DFT results

- Sc-Mn-Ni compound ScMnNi4 in No. 216, double counting: fixed, kelvin: 600: PBEsol+DMFT at 600 K with a fixed double counting magnetic-ion contribution to the states at the poorer edge of the DMFT gap (0 if there is no gap or a wide band sets it) 0.0 %
- chalcostibite CuSbS2 in No. 62: r²SCAN formation energy from the elements -0.3 eV atom⁻¹ [lab value: formation enthalpy = -119 kJ/mol (298 K, EMF)]
- lutetium silver gold telluride (Lu2AgAuTe4) in No. 4, gap: HSE06, wavelength: 589, thickness: 500: an independent-particle absorption spectrum with spin-orbit coupling (PBE, with HSE06's shift) theoretical optical absorption edge minus bandgap (with SOC) 0.46 eV, variation of the optical absorption onset with polarisation (SOC included) 0.05 eV, absorption coefficient α at λ = 589 nm (SOC included) 5.33 per μm, upper limit of solar power conversion efficiency (PCE) for a 500 nm film with SOC included 21.4 %, SOC-included refractive index at a wavelength of 589 nm 4.00, double refraction at a wavelength of 589 nm with spin-orbit effects included 0.567
- alpha-MoCl3: r2SCAN+rVV10 maximum local magnetic moment 1.94 Bohr magnetons, saturation magnetization 0.00 T, energy of the lowest non-ferromagnetic order relative to the ferromagnetic state -87.5 meV per magnetic atom
- TbNiGe3 in Cmmm: r²SCAN modulus of elasticity in shear 70 GPa, Young's modulus of elasticity 174 GPa
- Rb2OsNbO6 in P63mc: a learned potential, which relaxed it where DFT didn't MLIP-optimized volume 14.28 Å^3/atom, formation energy (MLIP relaxation, no DFT) -1.978 eV atom⁻¹, ML-potential energy above competing phases at the potential's own optimised structure 39 meV per atom
- Cl1 O2 Pb1 Tl1 in No. 12: HSE mean atomic volume 21 Å^3/atom
- Cs2 Ge1 Mg1 Se4 in No. 5: GGA-PBE theoretical density 3.75 g cm⁻³, ΔE vs. competing phases -10 meV per atom, atomization energy per atom 3.16 eV atom⁻¹
- hexagonal MoP: r²SCAN theoretical density 7.31 g cm⁻³, ΔE vs. competing phases -132 meV per atom, atomization energy per atom 5.22 eV atom⁻¹, D(E_F) 0.37 per eV per atom [lab value: density = 7.34 g/cm³]
- chromium aluminum boride (Cr3AlB4) in No. 47: GGA-PBE mean atomic volume 9 Å^3/atom [lab value: volume = 8.83 Å³/atom (diffraction)]
- K2SiS3 in C2/m: r2SCAN+rVV10 theoretical density 2.11 g cm⁻³, ΔE vs. competing phases -40 meV per atom, atomization energy per atom 3.96 eV atom⁻¹
- rubidium zinc chromium fluoride (Rb2ZnCrF6) in No. 123: HSE theoretical direct gap E_g^dir 3.70 eV, theoretical density 4.52 g cm⁻³
- silver nickel cobalt fluoride (AgNiCoF6) in No. 66: r2SCAN+U theoretical density 4.79 g cm⁻³
- LiBeP in P4/nmm: diffusion Monte Carlo on cohesion (with LDA's fixed nodes, against r2SCAN+rVV10) change in cohesive energy on going from DFT to diffusion QMC -0.28 eV atom⁻¹
- Pt-Pb compound PtPb4 in No. 125: derived from the RPA on formation and cohesion (on PBEsol's orbitals) E_form(RPA) of the compound, normalized to one Pb atom -0.18 eV
- Ce2Pt3Si5 in Ibam: r²SCAN theoretical density 9.45 g cm⁻³, ΔE vs. competing phases -28 meV per atom, atomization energy per atom 5.88 eV atom⁻¹, D(E_F) 0.38 per eV per atom
- Cl1 O2 Pa1 in No. 164: r²SCAN theoretical density 7.38 g cm⁻³, ΔE vs. competing phases -12 meV per atom, atomization energy per atom 6.69 eV atom⁻¹
- magnesium oxide (MgO2) in No. 205: HSE mean atomic volume 9 Å^3/atom
- CeRe5B4 in P2/m: r²SCAN modulus of elasticity in shear 127 GPa, Young's modulus of elasticity 326 GPa
- Lu-Au compound LuAu in No. 63: r²SCAN mean atomic volume 22 Å^3/atom [lab value: LuAu (Pm-3m): volume = 21.35 Å³/atom (diffraction)]
- iron tin selenide (FeSnSe2) in No. 11: GGA-PBE mean atomic volume 28 Å^3/atom
- tin vanadium oxide (SnVO4) in No. 65: r2SCAN+U theoretical density 5.91 g cm⁻³, ΔE vs. competing phases 23 meV per atom
- cobalt nickel boride (Co3NiB4) in No. 6: r²SCAN mean atomic volume 8 Å^3/atom
- F2 Ge1 K2 O2 in No. 139: r2SCAN+rVV10 mean atomic volume 13 Å^3/atom
- F2 H1 K1 in No. 5: HSE theoretical direct gap E_g^dir 9.30 eV
- thorium ruthenium phosphide (ThRuP) in No. 187: r2SCAN+rVV10 mean atomic volume 20 Å^3/atom
- CsK2As in Fm-3m: r2SCAN+rVV10 theoretical density 3.47 g cm⁻³, ΔE vs. competing phases -8 meV per atom, atomization energy per atom 1.90 eV atom⁻¹
- thallium iron sulfide (TlFeS2) in No. 46: r²SCAN average altermagnetic (AM) splitting of opposite-spin bands 0.080 eV, energy of the lowest non-altermagnetic order relative to the lowest altermagnetic order 94.6 meV per magnetic atom
- radium yttrium niobium oxide (Ra2YNbO6) in No. 225: TASK theoretical difference between the minimum direct gap and the fundamental gap with the TASK functional 0.02 eV
- B2 Be2 Co6 Hf1 Ti1 in No. 191, no spin: r²SCAN theoretical density 8.32 g cm⁻³, atomization energy per atom 5.27 eV atom⁻¹, D(E_F) 0.415 per eV per atom
- Na2Cu2SeS in P-6m2: DD-r2SCANH with spin-orbit coupling energy by which the lowest direct gap exceeds the band gap with the DD-r2SCANH functional 0.00 eV
- cobalt vanadium oxide (Co2V3O10) in No. 12: r²SCAN formation energy from the elements -2.1 eV atom⁻¹